Computed values

PBE+D3(BJ) predicts that romarchite (stannous oxide) (started as P4/nmm) has an elastic constant C33 of 40.06 GPa and an elastic constant C44 of 28.96 GPa. SevenNet-l3i5 (machine-learned potential) predicts that MoNbSe4 [Cm] (remark: doubtful: it includes the strain energy of another functional's geometry) has a formation energy of -0.7 eV per atom. r²SCAN gives 2H-carborundum [P6_3mc] (remark: without LO-TO splitting) a highest zone-center phonon frequency of 848 cm⁻¹. Experimentally, SiC (3C (zinc blende), F-43m) has a highest zone-centre phonon of 797.5 cm⁻¹ (292 K, FTIR reflectance). PET-OMAD-S (machine-learned potential) gives CdSe [P63/mmc] an elastic constant C44 of 6.79 GPa. r²SCAN predicts that MnAs2F12 [I-42d] has a net magnetic moment of 0.3 μB per atom. LDA predicts that RbPbBr3 (rubidium lead tribromide) [Pm-3m] (at 2 GPa) has a lattice constant a of 5.621 Å, a density of 4.978 g/cm³ and a mean distance to the nearest neighbour of 3.043 Å. PBEsol predicts that cubic perovskite GeTiO3 has a shear modulus (Hill average) of 88.93 GPa, a Young's modulus (Hill average) of 232.0 GPa, an elastic constant C11 of 344.7 GPa, an elastic constant C12 of 124.4 GPa and an elastic constant C44 of 77.05 GPa. PBE predicts that K2CaZrO4 [F-43m] (remark: doubtful) has a hole mass (harmonic mean over directions) of 2.554 m_e. PET-OMat-S (machine-learned potential) predicts that TaNbN2 [Pmm2] (+3% biaxial strain in the (001) plane, other dimensions held) has an energy relative to the unstrained cell of 47.80 meV/atom and a mean in-plane stress, positive in tension of 21.50 GPa. Stillinger-Weber (force field) predicts that Zn4S2SeTe [P3m1] has a shear modulus (Hill average) of 37.18 GPa, a Young's modulus (Hill average) of 98.68 GPa, an elastic constant C11 of 165.2 GPa, an elastic constant C12 of 82.24 GPa, an elastic constant C13 of 60.46 GPa and an elastic constant C33 of 131.2 GPa. GW (G₀W₀@PBE) gives fluorite CdF2 [Fm-3m] (-4.5% uniaxial strain along [110]) a calculated smallest direct gap of 6.069 eV. As measured, unstrained CdF2 (Fm-3m) has a smallest direct gap of 8.4 eV. PBEsol gives CuNa2LiS2 [P-6m2] (remark: without LO-TO splitting) a highest zone-center phonon frequency of 510 cm⁻¹. EAM (force field) gives CoPtFe2 [I4/mmm] a shear modulus (Hill average) of 42.96 GPa, a Young's modulus (Hill average) of 119.2 GPa, an elastic constant C11 of 192.4 GPa, an elastic constant C12 of 165.4 GPa, an elastic constant C13 of 167.0 GPa and an elastic constant C33 of 199.6 GPa. PBE gives IrRuNa4O6 [C2] (at 4 GPa) a net magnetic moment of 0.2 μB per atom. PBEsol gives AgAuPt2 [Pmm2] (on the lattice of Ni2AuAg) a mean distance to the nearest neighbour of 2.668 Å and a mean distance from the Pt site to its 12 nearest neighbours of 2.693 Å. HSE06 predicts that FeSr2H6 [Fm-3m] has a calculated smallest direct gap of 3.794 eV. PBEsol gives Si8C5Ge3 [Cm] a density of states within about 0.4 eV of the Fermi level of 0.136 states/eV per atom. EAM (force field) gives CsCl-type MgAu (+3.6% uniaxial strain along [001]) an energy relative to the unstrained cell of -2.160 meV/atom and a uniaxial stress, positive in tension of -1.074 GPa. PET-OMAD-S (machine-learned potential) predicts that SnCdAgMg [F-43m] has a formation energy of 0.0 eV per atom. PBEsol gives Ge3Si3N8 [P31c] (+2% biaxial strain in the (0001) plane) a mean electron effective mass of 0.35 electron masses. PBEsol gives cubic perovskite potassium bismuthate a density of 6.550 g/cm³, a mean distance to the nearest neighbour of 2.284 Å, a lattice constant a of 4.218 Å and a mean distance from the Bi site to its 6 nearest neighbours of 2.109 Å. As measured, KBiO3 (Pm-3m) has a = 4.229 Å (cubic perovskite, high-pressure synthesised). PBEsol predicts that wurtzite boron nitride (+1.5% uniaxial strain along [11-20]) has an energy relative to the unstrained cell of 3.700 meV/atom and a uniaxial stress, positive in tension of 13.26 GPa. SevenNet-0 (machine-learned potential) gives InGe [F-43m] a shear modulus (Hill average) of 12.31 GPa, a Young's modulus (Hill average) of 33.67 GPa, an elastic constant C11 of 52.75 GPa, an elastic constant C12 of 37.13 GPa and an elastic constant C44 of 16.71 GPa. PBE predicts that Ti2AlCuO6 [R3] (-3% uniaxial strain along [1-100]) has a calculated band gap of 0.9 eV.